monoclinic LaPSe (No. 11) was studied in r2SCAN, averaged at 300 K, where its mean hole effective mass m_h* equals 2.84 m0.

tetragonal Cu2CdTiTe4 (No. 111) was studied in DFT-r2SCAN, where its net spin moment equals 0.00 μB/atom.

Within PBEsol, harmonic, cubic HfB12 (No. 225) is found to have a lowest Γ-point optical phonon frequency (PBEsol, negative if imaginary) of 167 cm⁻¹, a highest Γ-point phonon frequency without LO-TO splitting (PBEsol) of 1119 cm⁻¹, a minimum phonon wavenumber over wave vectors that double the unit cell (DFT-PBEsol, negative when imaginary) of 68 cm⁻¹, a most negative phonon frequency (PBEsol, 0 if no imaginary modes) of 0 cm⁻¹, an ω_max (PBEsol phonons) of 1119 cm⁻¹ and a ⟨ω_ph⟩ from PBEsol of 636 cm⁻¹.

Within DFT-r2SCAN, ZrNiSb (P63mc) is found to have a net spin moment of 0.00 μB/atom.

orthorhombic Sc4CS2 (No. 65) was studied in linear response in r2SCAN, where its e-ph coupling parameter λ from the r²SCAN meta-GGA equals 0.26.

trigonal GeTe3I2 (No. 164) was studied in r2SCAN+rVV10, where its V/N equals 35.1 Å3/atom.

triclinic LaB2O4Cl (No. 2) was studied in DFT-r2SCAN, where its E_form equals -2.96 eV atom⁻¹.

K2PdAs (Cmcm) was studied in DFT-PBEsol, where its site magnetic moment (max.) equals 0.11 μ_B, its J_s equals 0.04 T and its magnitude of the spin polarisation P at the Fermi energy equals 18 %.

Within HSE06 with spin-orbit coupling, CaAl2Si2-type BaCd2As2 is found to have a theoretical band gap E_g of 0.81 eV. Experimentally, it has a band gap of 0.73 eV (powder, photoluminescence).

Within DFT-r2SCAN, B2 TiRu (No. 221) is found to have an E_form of -0.84 eV atom⁻¹. When TiRu (Pm-3m) is measured, the formation enthalpy is -154 kJ/mol (calorimetry).

defect chalcopyrite HgGa2Te4 (No. 82) was studied in r2SCAN with spin-orbit coupling, where its r²SCAN single-axis weight of the spin polarisation at the bottom of the conduction band equals 50 %, its r2SCAN overall share of conduction-band-edge spins along a single axis equals 50 % and its valley splitting Δ_v of the valence band edge at the r²SCAN level equals 0.000 meV.

tetragonal LiBe2BS4 (No. 82) was studied in r2SCAN, at 0 K, by one route, where its P_sp equals 0.0 μC/cm2.

Within r2SCAN+rVV10, Bi2MgI2 (R-3m) is found to have a density of 6.25 g cm⁻³, a signed distance to the hull of all other phases (positive above) of 49 meV per atom and a crystal binding energy relative to isolated atoms of 2.65 eV atom⁻¹.

monoclinic CsBrClF (No. 8) was studied in DFT-r2SCAN, where its orientation-averaged dn/dp equals 58.92 10⁻³ per GPa, its maximum acousto-optic figure of merit M_2 for longitudinal waves equals 106.2 10⁻¹⁵ s³/kg and its maximum n⁷p²/(ρv) for Brillouin scattering equals 1340.6 10⁻⁹ m² s/kg.

Within DFT-r2SCAN, orthorhombic AuTe2Cl (No. 63) (temperature: 300) is found to have an undoped Seebeck coefficient at 300 K on which both scattering models agree of 0 μV/K.

AgBi(IO3)4 (Cc) was studied in DFT-HSE06, where its theoretical minimum direct energy gap equals 3.76 eV.

Within DFT-r2SCAN, tetragonal Cr2TcAlSi5 (No. 107) is found to have a net spin moment of 0.00 μB/atom.

Within phonons alone in PBEsol, at 300 K, tetragonal LuOs2Si2 (No. 139) is found to have an electron mean free path at 300 K of 6.9 nm.

cubic Hg3S2F2 (No. 199) was studied in r2SCAN+rVV10, where its maximum n⁷p²/(ρv) for Brillouin scattering equals 959.2 10⁻⁹ m² s/kg, its orientation-averaged dn/dp equals 27.72 10⁻³ per GPa, its largest stress-optical coefficient equals 22.31 per TPa and its maximum acousto-optic figure of merit M_2 for longitudinal waves equals 76.8 10⁻¹⁵ s³/kg.

orthorhombic Rb2I3Br (No. 63) was studied in r2SCAN+rVV10, where its net spin moment equals 0.00 μB/atom.

Within r2SCAN+rVV10, monoclinic CsBi5Te8 (No. 12) is found to have a net spin moment of 0.00 μB/atom.

Within DFT-r2SCAN, orthorhombic NaAg2Sb (No. 63) is found to have a signed distance to the hull of all other phases (positive above) of 22 meV per atom and a D(E_F) of 0.32 per eV per atom.

Within DFT-HSE06, monoclinic LiSbS2 (No. 9) is found to have a net spin moment of 0.00 μB/atom.

Within DFT-HSE06, tetragonal LiCuO (No. 139) is found to have a theoretical minimum direct energy gap of 3.01 eV.